Calculated properties

Formula, Space group, System, Method, Result, measured
ScHf7Os8 intermetallic, I4/mmm, -, r2SCAN meta-GGA, volume 17.0 Å³/atom, -
Cu2Sb-type MnAlGe, P4/nmm, -, r2SCAN meta-GGA, shear modulus 72 GPa; Young's modulus 177 GPa, -
Ge1 Na1 Te2, P2/c, (100) slab, r2SCAN+rVV10, ionization energy 4.15 eV, -
Al7 Cu1 H5 Li1 O14, R3m, -, HSE06 hybrid DFT, calculated least direct gap 4.18 eV, -
La1 Sb1 Te3, R3m, (0001) slab, r2SCAN+rVV10, surface energy 0.17 J/m2, -
TiP-type HfAs, P63/mmc, (10-10) slab, r2SCAN meta-GGA, surface energy 1.20 J/m2, -
SmOBr, P4/nmm, -, r2SCAN+rVV10, volume 20.5 Å³/atom, volume 20.50 Å³/atom (diffraction)
Ca6Ta7N14 (calcium tantalum nitride), R-3, (10-11) slab, r2SCAN meta-GGA, surface energy 1.27 J/m2, -
Ag1 O6 Sc1 Si2, C2/c, temperature: 300, r2SCAN meta-GGA, lattice thermal conductivity along c at 300 K by the Boltzmann equation in r2SCAN 4.61 W/(m K), -
C2 Hf3 N1, C2/m, -, r2SCAN meta-GGA, net moment 0.00 μB/atom, -
Cl2 S1 Sc2, P-3m1, (0001) slab, r2SCAN+rVV10, surface energy 0.12 J/m2, -
KPt2Zn2 intermetallic, I4/mmm, -, "r2SCAN, from the optical spectrum", plasma energy of the free electrons 5.00 eV, -
CaCo6O12, P-1, -, r2SCAN+U, largest atomic moment 1.03 μB; magnetisation 0.00 T; lead of parallel spins over the best other order -17 meV per magnetic atom, -
Ca3Sb2 (calcium antimonide), P-3m1, -, r2SCANh, energy of formation -1.23 eV/atom, "formation enthalpy -728 kJ/mol (La2O3 type (D5_2), 298 K)"
Ba7Ru2O12 (barium ruthenium oxide), P21212, -, r2SCAN meta-GGA, volume 17.6 Å³/atom, -
TbCuO3 (terbium copper oxide), Pnma, -, r2SCAN+U with independent particles and r2SCAN+U's gap, spread of the onset of absorption between polarisations 0.07 eV; electronic permittivity by independent particles 11.35; absorption coefficient at 589 nm 49.30 per μm; limiting solar efficiency of a film 30 nm thick 23.0 %, -
Po2 Ta1 Te3, Cmcm, (041) slab, r2SCAN+rVV10, surface energy 0.19 J/m2, -
B4 Cu1 Li6 O10, P-1, -, Boltzmann equation in the hybrid HSE06, "share of the lattice thermal conductivity that is tunnelling between modes at 300 K by the Boltzmann equation in HSE06 18.65 %; mean width of the phonons, as a share of their frequency, at 300 K by the Boltzmann equation in HSE06 3.97 %", -
Al3 Ge1 K1 Sb2, Pnnm, -, HSE06 hybrid DFT, energy of formation -0.27 eV/atom, -
BaCd2Sb2 (barium cadmium antimonide), Pnma, -, Slack's formula on r2SCAN's elastic constants, lattice thermal conductivity at 300 K by Slack's formula 0.9 W/(m K), -
NaHf5Al4C8 (sodium hafnium aluminum carbide), R-3m, -, r2SCAN meta-GGA, net moment 0.00 μB/atom, -
Ba1 Bi1 Cd1 Li5 Sb3 Y1, P3m1, (01-12) slab, r2SCAN meta-GGA, surface energy 0.49 J/m2, -
Al1 Ba1 O6 Ti1 Y1, Cm, -, HSEsol, calculated least direct gap 3.72 eV; density 5.93 g/cm³; energy above competing phases 79 meV/atom, -
LaFe3IrSb12 (lanthanum iron iridium antimonide), R-3, temperature: 300, Boltzmann equation in r2SCAN, "mean lattice thermal conductivity in r2SCAN at 300 K 3.27 W/(m K); lattice thermal conductivity in its worst direction at 300 K by the Boltzmann equation in r2SCAN 3.22 W/(m K); ratio of the best direction's lattice thermal conductivity to the worst's at 300 K by the Boltzmann equation in r2SCAN 1.05; mean width of the phonons, as a share of their frequency, at 300 K by the Boltzmann equation in r2SCAN 0.90 %; share of the lattice thermal conductivity that is tunnelling between modes at 300 K by the Boltzmann equation in r2SCAN 5.00 %", -
HfNb4Mo, P-3m1, (12-32) surface, r2SCAN meta-GGA, work function 3.66 eV, -
Ni2RhIr2, C2/m, "wavelength: 633, thickness: 10", "r2SCAN, from the optical spectrum", plasma energy of the free electrons 4.07 eV, -
Ni9O13, C2/m, -, r2SCAN+U, energy of formation -0.97 eV/atom, -
YPd3Se4 (yttrium palladium selenide), Pm-3n, -, r2SCAN meta-GGA, energy of formation -0.90 eV/atom, -
IrPtP4 (iridium platinum phosphide), Pbca, -, r2SCAN meta-GGA, density 9.19 g/cm³; cohesive energy 5.19 eV/atom, -
ZnRh2O4 spinel, -, -, HSE06 hybrid DFT, calculated least direct gap 2.90 eV, "band gap 2.2 eV (spinel, approximate value)"
Bi3 O3 S1, R-3, -, r2SCAN meta-GGA, net moment 0.00 μB/atom, -
Ca2C3 (calcium carbide), I-43d, (211) slab, r2SCAN meta-GGA, surface energy 0.77 J/m2, -